crystal; symmetry; functional; remark; E_form [eV/atom]; expt.
ordered In0.25Al0.75Sb0.5As0.5; R3m, #160; PET-OMAD-S (machine-learned potential); -; -0.20; -
Al2IrTa2W3; P4mm, #99; HSE; doubtful: it includes the strain energy of another functional's geometry; -0.16; -
Fe5Ir; C2/m; mBEEF; doubtful: it includes the strain energy of another functional's geometry; -0.12; -
BaAg3Si; R3m; LDA; -; -0.19; -
HfHgS2; R-3m, #166; SCAN; -; -1.30; -
CaCo2SiSn; I4mm, #107; r2SCAN+rVV10; -; -0.34; -
O9PbSr3Ti2; P-3m1, #164; MACE-MPA-0 (machine-learned potential); -; -2.77; -
As2AuSb; I-42d, #122; MACE-MPA-0 (machine-learned potential); -; 0.08; -
chalcopyrite GeP2Zn; I-42d, #122; GGA-PBEsol; -; -0.21; formation enthalpy = -96.7 kJ/mol
ordered CaMgSi0.5Ge2.5; Pm, #6; PET-OMAD-S (machine-learned potential); -; -0.23; -
ordered InAs0.25P0.75; Cm, #8; HSE; -; -0.33; -
CsBiSeS; Cm; GGA-PBEsol; -; -0.79; -
Al2Y; I4/mmm, #139; HSE; -; -0.28; Al2Y (Fd-3m): formation enthalpy = -160 kJ/mol (give or take 0.026, at 298 K, by high-temperature Calvet calorimetry)
HSeTeY; Pm, #6; LDA; -; -0.97; -
Ni2In; Fd-3m; LDA; -; -0.07; -
Nb2O7Sn2; C2/m, #12; GGA-PBEsol; -; -2.16; -
Mn3CoNi2; Pmmm; GGA-PBEsol; not the ground state; 0.02; -
HfWSe2Te2; P-6m2; BEEF-vdW; -; -0.43; -
ordered Cd0.25Hg0.5Zn0.25S0.75Se0.25; Pm, #6; HSE; -; -0.54; -
Ga4AlN2Sb3; R3m; HSE; -; 0.15; -
AuCuPdTi; I-4m2, #119; HSE; -; -0.43; -
MoTi7; P4/mmm, #123; PET-OMat-S (machine-learned potential); -; 0.04; -
BeCa3N2O; P4/mmm, #123; MACE-MPA-0+D3(BJ) (machine-learned potential); -; -1.70; -
AuCu2La3Mg3Zn3; Imm2, #44; PET-OMat-S (machine-learned potential); -; -0.33; -
HfPd2; P6/mmm, #191; HSE; -; -0.61; -
CaIn2Pd4Y; P-6m2, #187; TM; -; -0.70; -
ordered MgS0.4Se0.4Te0.2; R3m, #160; TM; -; -1.22; -
In2Ga2BN5; I-4m2; MACE-MPA-0 (machine-learned potential); -; -0.12; -
MgHg3Te4; P3m1; SCAN; doubtful: it includes the strain energy of another functional's geometry; -0.36; -
AgBS2; I-42d, #122; GGA-PBEsol; -; -0.29; -
CSi3; Imm2, #44; r2SCAN+SOC; -; 0.45; -
CaCdGa3; I-4m2, #119; PET-MAD-S 1.6 (machine-learned potential); -; -0.38; -